With GGA-PBEsol, we obtain for orthorhombic Ca₂SbF (#59) a lowest ω_opt(Γ) (< 0 if imaginary) of 57.27 cm^-1. With LAK, we obtain for hexagonal AuPt (#187) a N(E) within ~0.2 eV of E_F of 1.227 states/eV per atom and a mean Fermi velocity ⟨v_F⟩ of 3.114 10⁵ m/s. Calculations on trigonal zinc sulfide (#156) with HSE (remark: without LO-TO splitting) yield a top zone-centre optical mode of 343 cm^-1. As measured, ZnS (F-43m) has a highest zone-centre phonon of 277 cm⁻¹ (Raman scattering at room temperature). With DSH, we obtain for HfPb2GeO8 (Cmm2) (on the lattice of HfSn2GeO8) a calculated lowest direct bandgap of 3.556 eV. With r²SCAN, we obtain for HfZr2TiN4 (Pmm2) an average volume per atom of 11.4 Å³ per atom. With r²SCAN, we obtain for trigonal Ba₃ZrSnPbO₉ (#156) an average volume per atom of 14.9 Å³ per atom. With SevenNet-0 (machine-learned potential), we obtain for TaNi4Al5 (P4/mmm) a C44 of 60.46 GPa, a polycrystalline Poisson's ratio ν (Hill average) of 0.414, a v_L (polycrystal) of 5.638 km/s, a transverse elastic wave velocity in the polycrystal of 2.164 km/s and a θ_D from the mean sound velocity of 310.9 K. With LAK, we obtain for monoclinic SnPbSi₂CGe₃ (#8) (remark: doubtful: it includes the strain energy of another functional's geometry) a formation energy from the elements of 0.41 eV/atom. Calculations on Li2Ga2STe3 (C2) with GGA-PBEsol yield a directional harmonic mean hole mass ⟨1/m_h*⟩⁻¹ of 0.367 m₀, a G_H of 14.79 GPa, a Young's modulus (Voigt–Reuss–Hill average) of 38.58 GPa, a polycrystalline Poisson's ratio ν (Hill average) of 0.304 and a v_L (polycrystal) of 3.442 km/s. Calculations on Ni3Sn (P63/mmc) (-1.6% biaxial strain in the (10-10) plane) with WC yield a N(E) within ~0.2 eV of E_F of 0.589 states/eV per atom. With GGA-PBEsol, we obtain for monoclinic BiGaS₃ (#11) an ε(0) of 17.9. With r2SCAN+D4, we obtain for tetragonal In₃Al₂As₅ (#119) a formation energy from the elements of -0.45 eV/atom. With r²SCAN, we obtain for cubic HfIr₃ (#221) (+0.75% [001]/[110] shear strain) (remark: without LO-TO splitting) a top zone-centre optical mode of 175 cm^-1. Calculations on tetragonal LaAgGa₆ (#123) with PET-OMAD-S (machine-learned potential) yield an average volume per atom of 19.4 Å³ per atom. With LDA, we obtain for tetragonal xenon difluoride (#139) (at 4 GPa) a lowest ω_opt(Γ) (< 0 if imaginary) of 175.7 cm^-1. With r2SCAN+SOC, we obtain for orthorhombic WGe₅C₆ (#21) (at 12 GPa) an average volume per atom of 11.7 Å³ per atom. With r²SCAN, we obtain for Ta (Im-3m) (+1.2% uniaxial strain along [111]) a N(E) within ~0.2 eV of E_F of 1.291 states/eV per atom, a mean Fermi velocity ⟨v_F⟩ of 6.065 10⁵ m/s, a direction-averaged Drude plasma frequency of 8.796 eV, a Drude ħω_p (ab-plane component) of 8.806 eV, a c-axis Drude plasma frequency of 8.775 eV and a direction-averaged ρλ of 4.356 10⁻¹⁶ Ω m². As measured, unstrained Ta (Im-3m) has a plasma energy of 6.2 eV. With PET-MAD-S 1.6 (machine-learned potential), we obtain for AgCuCdGeS4 (I-4) a lowest ω_opt(Γ) (< 0 if imaginary) of 43.26 cm^-1. With GGA-PBEsol, we obtain for tetragonal WCo₃Al₂ (#123) ((001) biaxial strain, ε_∥ = +1.5%, ε_⊥ = 0) a lowest ω_opt(Γ) (< 0 if imaginary) of 121.2 cm^-1. Calculations on 2H-tungsten disulfide (biaxial ε_∥ = -1%, (0001) plane) with vdW-DF3-opt1 yield an E_strain of 3.642 meV/atom and a direction-averaged in-plane stress σ_ip (positive for tension) of -3.079 GPa. With HISS, we obtain for rhombohedral Al₇P₃As₄ (#160) a calculated lowest direct bandgap of 3.271 eV. With r2SCAN+rVV10, we obtain for orthorhombic sodium tin trichloride (#36) an electron band mass of 0.75 m₀. Calculations on tetragonal Mo₃Ge (#123) with LDA yield a calculated energy band gap of 0.00 eV. As measured, Mo3Ge (A15, Pm-3n) has a band gap of 0 eV (a metal, no gap). With HSEsol, we obtain for orthorhombic Ti₂GaGe₃ (#38) (biaxial ε_∥ = +2.4%, (001) plane) an average volume per atom of 15.8 Å³ per atom. With GGA-PBEsol, we obtain for MgB2SeS3 (Cm) (+0.75% biaxial strain in the (100) plane) a lowest ω_opt(Γ) (< 0 if imaginary) of 59.99 cm^-1. Calculations on tetragonal Ta₄WMo (#123) with PBEsol+DMFT yield a largest local d moment surviving at long times in the paramagnet of 0.092 Bohr magnetons, a maximum short-time (τ = 0) d-shell moment of 1.711 Bohr magnetons and an effective mass enhancement of 1.021. Calculations on cubic Hg₃PtSn₈ (#221) with HSE (remark: doubtful) yield a N(E) within ~0.4 eV of E_F of 0.502 states/eV per atom. Calculations on SrCu2O3 (Pmmn) (-1.5% uniaxial strain along [001]) with r²SCAN (remark: doubtful: the result may have an error that comes from the set-up or the analysis) yield a lowest ω_opt(Γ) (< 0 if imaginary) of 126.7 cm^-1. Calculations on rhombohedral WCu₅ (#155) with r²SCAN yield a spin polarization ratio near the Fermi energy of 29.92 % and a maximum site-projected spin moment of 0.698 Bohr magnetons. With r2SCAN+D3(BJ), we obtain for Ga4BiSb3 (I4mm) (remark: doubtful: it relaxed to a cell whose proportions differ from the given one's by over 8%) an incompressibility of 32 GPa. Calculations on tetragonal Ti₂GaSn (#119) with GGA-PBEsol yield a N(E) within ~0.2 eV of E_F of 0.650 states/eV per atom, a mean Fermi velocity ⟨v_F⟩ of 3.307 10⁵ m/s, a G_H of 68.04 GPa, a Young's modulus (Voigt–Reuss–Hill average) of 171.7 GPa, a C11 of 193.9 GPa and a C12 of 132.6 GPa. Calculations on tetragonal MnCo₂Ga₃ (#123) with r2SCAN+rVV10 yield a N(E) within ~0.2 eV of E_F of 0.388 states/eV per atom, a spin polarization ratio near the Fermi energy of -22.29 % and a maximum site-projected spin moment of 3.275 Bohr magnetons.